rVV10 run on CdI2-type silicon disulfide finished: elastic constant C44 = 9.61 GPa, Poisson's ratio (Hill average) = 0.234
DFT-r2SCAN run on Ge3Si3C4 (Imm2), Ga substituting for Ge (site 1 of 3), 1 in 15 finished: density of states within about 0.4 eV of the Fermi level = 0.109 states/eV per atom
DFT-HSE06 run on ZnInAsSe (R3m), Cd substituting for Zn, 1 in 7 finished: theoretical widest gap near the Fermi level = 0.971 eV, theoretical gap between filled and empty levels = 0.971 eV
DFT-HSE06 run on chalcopyrite copper aluminum telluride, Pb_Cu center, site fraction 1/8 finished: theoretical widest gap near the Fermi level = 1.355 eV, theoretical gap between filled and empty levels = 0.000 eV [observed: undoped CuAlTe2 (I-42d): band gap 2.18 eV (single crystal, 80 K, absorption edge from transmission and reflection)]
DFT-r2SCAN run on Br3Ca3P (Pm-3m, #221), Cu_Ca center, 8.33% Cu-doped finished: lattice constant a = 5.823 Å, mean distance from the doped site to its 6 nearest neighbours = 2.815 Å, change in volume per atom = -2.131 %
rVV10 run on Mo2VSe2Te4 (P3m1), As substituting for Se (site 1 of 2), 1 in 8 (remark: doubtful) finished: substitution energy = 0.86 eV
HSE03 run on SSb4Sc5(110) surface (I4/mmm, #139), 11.4 Å thick (remark: doubtful: it includes the strain energy of another functional's geometry) finished: surface energy = 0.45 J/m²
DFT-r2SCAN run on Zr2VCN2 (P3m1), neutral N vacancy (next to 6 Zr), 24-atom cell (remark: doubtful) finished: mean outward shift of the defect site's first shell of neighbours = 0.032 Å, largest shift of a host atom = 0.073 Å